Calculated properties

ZrGa2-type TiAl₂, Mn_Ti defect, substitution level 1/12 by r²SCAN → unit-cell parameter a 3.916 Å, length of lattice vector b 12.04 Å, c-axis lattice parameter 3.978 Å, mean dopant–neighbour distance over the 12 closest atoms 2.795 Å, relative change in volume per atom -0.470 %
LiScAs₂O₇ (C2), Hᵢ (q = 0) defect, relative to the pure elements, supercell of 33 atoms by r²SCAN → formation energy E_f 1.0 eV
Ca₂PtAs₂ (calcium platinum arsenide), (001)-oriented film, slab thickness of about 10 Å, surface indexed in the ordered cell by HSE → workfunction 4.4 eV
Hf₂ZrTiTe₈ (hafnium zirconium titanium telluride), v_Hf (q = 0) defect in a sheet, 36 atoms/cell by TM → electronic density of states near the Fermi level (within about 0.4 eV) 0.385 states/eV per atom
antifluorite magnesium silicide by PET-OMAD-S (machine-learned potential) → V/N 21 A^3/atom [observed: volume 21.22 Å³/atom (diffraction)]
ZrNbAlC (zirconium niobium aluminum carbide) (P-6m2), v_C (q = 0) defect, 32 atoms/cell by LDA → electronic density of states near the Fermi level (within about 0.4 eV) 0.509 states/eV per atom
Ti-Pd-Zn compound Ti₄Pd₅Zn (P4/mmm), Li_Pd defect (site 3 of 3), substitution level 1/20 by r²SCAN → unit-cell parameter a 2.818 Å, c-axis lattice parameter 18.93 Å, mean dopant–neighbour distance over the 12 closest atoms 2.769 Å, relative change in volume per atom -0.022 %
Nb2Se (C2/m) by r²SCAN → formation enthalpy -0.6 eV per atom
Y-Pt-Ag compound YPtAg, (010)-oriented film, slab thickness of about 14 Å, surface indexed in the ordered cell by r²SCAN → electronic density of states near the Fermi level (within about 0.2 eV) 0.445 states/eV per atom
ordered Sn₀.₂Si₀.₈ (C2/m), Bi_Sn defect, doped with 16.7% bismuth by r²SCAN → unit-cell parameter a 13.30 Å, length of lattice vector b 4.006 Å, c-axis lattice parameter 9.803 Å, mean dopant–neighbour distance over the 4 closest atoms 2.692 Å, relative change in volume per atom 0.457 %
LaGaAl (P63/mmc), Ge substituting for Ga, 1 in 8 by MS-PBEl (remark: doubtful: it includes the strain energy of another functional's geometry) → ΔE_sub -0.5 eV
Pd₅BiAs (palladium bismuth arsenide) (P4/mmm), Bi_As (q = 0) defect, 28 atoms/cell by v2-sregTM → electronic density of states near the Fermi level (within about 0.4 eV) 0.525 states/eV per atom
MgSnAt₄ (C2/m), freestanding sheet, 2 layers thick by r2SCAN+rVV10 → calculated lowest direct band-gap energy E_dir 2.173 eV
Y2ScAlO6 (R-3), Pb substituting for Sc, 1 in 4 by LDA → net magnetic moment of the simulation cell (spin only) 0.975 μ_B, largest single-site spin moment (m_max) 0.230 μ_B
GaAlNAs (Cm), Sn_Ga defect (next to 3 N), substitution level 1/9 by r²SCAN → electronic density of states near the Fermi level (within about 0.4 eV) 0.106 states/eV per atom
zinc metagermanate ilmenite, Au_Zn defect, substitution level 1/8 by SCAN → net magnetic moment of the simulation cell (spin only) 1 μ_B, largest single-site spin moment (m_max) 0.553 μ_B